MgGa$_2$GeN$_4$ (#25) / mBJ (remark: doubtful) / hole eff. mass (directional harmonic avg.): 1.422 m₀
C$_7$H$_8$N$_2$O$_2$ (#9) / r2SCAN+D3(BJ) / ΔH$_f$: -0.2 eV per atom
ZrV$_3$S$_5$Te$_3$ (#156), lattice parameters set to ZrMo$_3$S$_5$Te$_3$ values / PBEsol+DMFT / largest long-lived d-shell local moment in the paramagnetic state: 0.661 Bohr magnetons / largest equal-time local magnetic moment of any d shell: 1.938 Bohr magnetons / mass enhancement m*/m: 1.540
perovskite potassium trifluoronickelate (#221), (001) in-plane biaxial strain of +0.75% / r²SCAN (remark: doubtful) / hole eff. mass (directional harmonic avg.): 8.362 m₀
Ti$_2$GaN MAX phase, +1.6% uniaxial deformation along [1$\bar{1}$00] / MS1 / N(E) within ~0.2 eV of E$_F$: 0.402 states/eV per atom
calcium zirconium trioxide (#167) / r²SCAN / electron effective mass m*: 0.73 m₀
lithium orthoantimonate (#218) / r²SCAN (remark: doubtful) / hole eff. mass (directional harmonic avg.): 1.662 m₀
Sr3MgFe2O9 (P-3m1), -4.5% biaxial strain in the (0001) plane, other dimensions held / r²SCAN / average distance from each atom to its closest neighbor: 1.962 Å / shortest Fe nearest-neighbour distance: 1.761 Å / maximum first-shell Fe–neighbour separation r$_{max}$: 1.876 Å
RbCrS$_2$O$_8$ (#147), under +2.4% shear between [0001] and [1$\bar{1}$00] / HSE06 / computed band-gap energy: 5.0 eV
PS2 (C2), on the lattice of AsS2 / r2SCAN0 / computed minimum vertical band gap: 3.890 eV
gallium monophosphide (#166), under +3% shear between [11$\bar{2}$0] and [1$\bar{1}$00] / GGA-PBEsol (remark: without LO-TO splitting) / highest optical phonon frequency at Γ: 459 cm⁻¹ [expt.: unstrained GaP (zinc blende, F-43m): highest zone-centre phonon = 367.3 cm⁻¹ (300 K, Raman scattering)]
MnAl (P4/mmm), spins parallel / GGA-PBEsol / N(E) within ~0.4 eV of E$_F$: 0.591 states/eV per atom / spin polarisation of the electronic states near the Fermi level: -39.66 % / maximum site-projected spin moment: 2.240 Bohr magnetons [expt.: MnAl (τ, P4/mmm): ordered moment = 1.94 μB (for Mn)]